Simulation summary

compound & symmetry & case & method & remark & result & measured \\
\hline
β-niobium subnitride & - & - & r²SCAN & - & atomic volume 13 Å^3/atom & - \\
Sc3As2 & Pnma & - & r²SCAN & - & atomic volume 21 Å^3/atom & volume = 20.49 Å³/atom (diffraction) \\
Hf$_4$SiN$_2$H & #63 & - & r²SCAN & - & magnetic moment 0.0 μ_B/atom & - \\
(21$\bar{3}$1)-oriented CeCuIn surface & #189 & - & r²SCAN & - & surface energy per unit area 1.1 J m⁻² & - \\
Gd$_2$OsAg & #225 & - & r²SCAN & - & ΔH$_f$ -0.2 eV per atom & - \\
ScIn$_2$ & #65 & - & r²SCAN & - & ρ 6.73 g/cm3; E$_{hull}$ (compound itself excluded from the hull) -18 meV atom⁻¹; energy of cohesion 3.41 eV per atom; density of states at the Fermi level 0.45 per eV per atom & - \\
ilmenite-type zinc metatitanate & - & Co$_{i}$ defect & the study of a defect (r²SCAN, against HSE06's band edges) & - & defect formation energy at mid-gap under the most favorable growth conditions 0.50 eV; formation energy of the interstitial with the Fermi level at midgap, referenced to the pure element 0.50 eV & - \\
TiTc2Sb & Fm-3m & - & GGA-PBEsol & - & ΔH$_f$ -0.4 eV per atom & - \\
Ca$_5$Ga$_2$As$_6$ & #55 & - & HSE & - & calculated smallest direct gap 0.71 eV & - \\
ZnBeSi2N4 & P21 & - & HSE & - & calculated electronic band gap 5.9 eV & - \\
Rb$_2$SrNb$_2$O$_7$ & #139 & - & r²SCAN & - & atomic volume 15 Å^3/atom & - \\
alpha-Ga2O3 & R-3c & - & r²SCAN+rVV10 & - & G-modulus 106 GPa; Young's modulus 277 GPa & Ga2O3 (R-3c): Young's modulus = 283.4 GPa (film, (0001) face, nanoindentation); Ga2O3 (β, C2/m): shear modulus = 88 GPa (single crystal) \\
ZnHfO$_3$ & #148 & - & r²SCAN & - & ΔH$_f$ -2.8 eV per atom & - \\
LiNiSnO$_4$ & #74 & - & HSE & - & calculated electronic band gap 2.2 eV & - \\
D03 Ta3W & Fm-3m & interstitial N & r²SCAN & - & binding energy of a single interstitial N atom 2.39 eV; volume change on inserting one N atom 6.8 Å^3; change in total cell magnetisation on addition of one nitrogen atom 0.00 μB & - \\
Zr2Co21B6 & Fm-3m & - & r²SCAN & the magnetic order is undecided & maximum local magnetic moment 2.14 μB; saturation magnetisation μ_0M_s 1.10 T; magnitude of the spin polarisation P at the Fermi energy 61 % & - \\
(100)-oriented CaGdPt$_4$ surface & #216 & - & r²SCAN & - & workfunction 3.4 eV & - \\
(10$\bar{1}$4)-oriented NaZn$_4$As$_3$ surface & #166 & - & the study of adsorption in HSE06 (starting from r²SCAN's structures) & - & energy of adsorption of CO from the Heyd–Scuseria–Ernzerhof (HSE06) functional -0.15 eV & - \\
(001)-oriented AgCuGeSe$_3$ surface & #9 & - & r²SCAN & - & surface energy per unit area 0.4 J m⁻² & - \\
NbTe$_2$ (niobium(IV) telluride) & #160 & - & r²SCAN+rVV10 & - & ρ 6.98 g/cm3; E$_{hull}$ (compound itself excluded from the hull) -50 meV atom⁻¹; energy of cohesion 4.47 eV per atom; density of states at the Fermi level 0.41 per eV per atom & NbTe2 (hexagonal): density = 7.6 g/cm³ (298 K) \\
YV$_3$O$_9$ & #20 & - & r²SCAN & - & ΔH$_f$ -2.8 eV per atom & - \\
SrCu$_7$O$_{12}$ & #204 & - & r²SCAN & - & atomic volume 10 Å^3/atom & - \\
Zr$_2$Ir & #140 & - & GGA-PBEsol & - & ρ 10.54 g/cm3; E$_{hull}$ (compound itself excluded from the hull) 3 meV atom⁻¹; density of states at the Fermi level 1.25 per eV per atom & - \\
Bi17In6AlO36 & P1 & - & r²SCANh & - & ΔH$_f$ -1.4 eV per atom & - \\